Calculated properties

| Crystal | Symmetry | Case | expt. | Functional | Result |
|---|---|---|---|---|---|
| HfZrTi6N8 | P2/m | - | - | GFN1-xTB (tight binding) | isotropic shear modulus μ (Hill approximation) 116.3 GPa; Hill-averaged Young's modulus 298.4 GPa; highest zone-center phonon frequency of the computed cell 480.7 cm^-1; enthalpy of mixing ΔH_mix from the R-3m end members ZrTi₃N₄ and HfTi₃N₄ 5.089 meV atom⁻¹; isotropic Poisson ratio (VRH) 0.282; longitudinal wave velocity of the polycrystalline aggregate 7.216 km s⁻¹ |
| GaAlSb₂ | Pmc2₁ | (010) slab, 7.6 Å thin film | - | PBE+D3(BJ) | ionization potential (IP) 4.6 eV |
| A15 Mo3Os | Pm-3n | neutral Os vacancy, 32-atom cell | - | r²SCAN | average nearest-neighbor outward relaxation at the defect site -0.050 Å; largest atomic shift in the host crystal 0.050 Å |
| MnNiTe2 | P-3m1 | (10-10) surface, 10.4 Å film | - | GGA-PBEsol | net magnetic moment μ 0.8 Bohr magnetons per atom |
| Ga6PN5 | Cm | - | - | SevenNet-l3i5 (machine-learned potential) | elastic-constant Debye temperature T_D 490.9 K |
| Ga₂PSb | R-3m | (11-20) slab, 3.7 Å thin film | - | optB88-vdW | workfunction 5.1 eV |
| Ga2TeSe | R3m | sheet, 2 layers | GaTe0.5Se0.5 (alloy, monoclinic, C2/m): band gap 1.8 eV (nanostructure, photoluminescence) | optB86b-vdW | computed band gap 0.9 eV |
| Pt4Tl2P3I3 | P3m1 | - | - | PET-OMAD-S (machine-learned potential) | ΔE_f -0.3 eV per atom |